[rVV10] PdS2 [Pbca], on the lattice of PdSe2: electronic density of states near the Fermi level (within about 0.4 eV) = 0.650 states/eV per atom
[WC] MgCuP [P6̄2m] (remark: doubtful: it includes the strain energy of another functional's geometry): heat of formation = -0.46 eV atom⁻¹
[DFT (PBEsol)] Mo₂CoNiP₂ [P6̄2m], +1% biaxial strain in the (0001) plane: electronic density of states near the Fermi level (within about 0.4 eV) = 0.687 states/eV per atom
[PBE+D3(BJ)] PdTeSe [P3m1], -2% biaxial strain in the (11-20) plane: lattice parameter a = 3.873 Å, cell parameter along the c axis = 14.28 Å, mass density = 8.245 g/cc, mean distance to the closest neighbouring atom = 2.599 Å, d_min(Te–first shell) = 2.642 Å, maximum first-shell bond length around tellurium = 2.654 Å
[DFT-LDA] elpasolite Cs₂LiYCl₆, at 3 GPa: total (electronic + ionic) dielectric constant = 7.5
[DFT (PBEsol)] tetragonal BaO₂ [I4/mmm], -1.5% uniaxial strain along [110]: lattice parameter a = 3.785 Å, cell parameter along the c axis = 6.838 Å, mass density = 5.743 g/cc, mean distance to the closest neighbouring atom = 1.881 Å, d_min(Ba–first shell) = 2.678 Å, maximum first-shell bond length around barium = 2.802 Å [measured: unstrained BaO2 (I4/mmm): a = 3.807, c = 6.83 Å; unstrained BaO2 (tetragonal, I4/mmm): density = 5.43 g/cm³]
[r2SCAN meta-GGA] Si₅Ge₃ [P4̄3m], at 1 GPa (remark: without LO-TO splitting): top zone-centre optical mode = 480 cm-1
[optB88-vdW] HfSn₂SiO₈ [P2/m]: directional harmonic mean hole mass ⟨1/mh*⟩⁻¹ = 1.906 m_e
[DFT (PBEsol)] Mo [Fm3̄m] (remark: doubtful: the cell is unstable against strain in DFT): c11 = 124.7 GPa, c12 = 322.6 GPa, c44 = 3.10 GPa
[DFT (PBEsol)] Ni3Zn [Pm-3m]: magnetization M = 0.31 μB/atom
[DFT (PBE)] Zr₂InS₃ [P3̄m1]: electronic density of states near the Fermi level (within about 0.2 eV) = 0.493 states/eV per atom
[r2SCAN meta-GGA] ScBN₂ [P3m1], on the lattice of AlBN2 (remark: doubtful): conduction-band effective mass = 0.61 m_e
[r2SCAN meta-GGA] Zn₂Ga₂O₅ [P6₃/mmc]: computed band gap = 1.66 eV
[DFT (PBEsol)] TiMoN2 [P-6m2]: heat of formation = -1.08 eV atom⁻¹
[PET-OMat-S (machine-learned potential)] GeHf₅N₈ [I4̄], -0.75% biaxial strain in the (001) plane: elastic strain energy = 0.919 meV atom⁻¹, direction-averaged in-plane stress σip (positive for tension) = -0.915 GPa
[DFT (PBE)] TiMo [P4/mmm], on the lattice of TiAl: mean distance to the closest neighbouring atom = 2.821 Å, mean bond length between the Mo site and its 12 nearest neighbours = 2.842 Å
[DFT (PBEsol)] Mg2Pb [Fm-3m]: Hill shear modulus = 24.53 GPa, Hill Young's modulus EH = 61.04 GPa, c11 = 67.81 GPa, c12 = 25.69 GPa, c44 = 27.17 GPa, Poisson's ratio from the Hill-averaged bulk and shear moduli = 0.244 [measured: shear modulus = 28.4 GPa (Voigt average from measured stiffnesses), Young's modulus = 68.2 GPa, C11 = 71.7 GPa, C12 = 22.1 GPa, C44 = 30.9 GPa, Poisson's ratio = 0.21]
[RPBE] CuInF₂Cl₂ [P4mm]: computed band gap = 0.00 eV
[PBEsol+D3] BaB₂S₄ [Cc], -1.2% biaxial strain in the (100) plane: computed band gap = 2.34 eV
[DFT (PBEsol)] TaNbO₅ [P2/m], -1.5% uniaxial strain along [010]: maximum first-shell bond length around oxygen = 1.918 Å, average strain perpendicular to the loading direction = -0.423 %
[LAK] CsI [Fm3̄m], +1.5% biaxial strain in the (001) plane (remark: without LO-TO splitting): top zone-centre optical mode = 73 cm-1 [measured: unstrained CsI (Pm-3m): highest zone-centre phonon = 63.71 cm⁻¹ (measured phonon dispersion)]
[rev-vdW-DF2] GeSnO₂ [Pma2]: computed band gap = 1.83 eV
[r2SCAN meta-GGA] ScLuAl₂O₆ [I4̄2m]: directional harmonic mean hole mass ⟨1/mh*⟩⁻¹ = 1.189 m_e
[PBE+D3(BJ)] Mn₅SbO₁₂ [C2/m], +3.6% biaxial strain in the (001) plane, other dimensions held: mean distance to the closest neighbouring atom = 1.973 Å, d_min(O–first shell) = 1.962 Å, maximum first-shell bond length around oxygen = 2.073 Å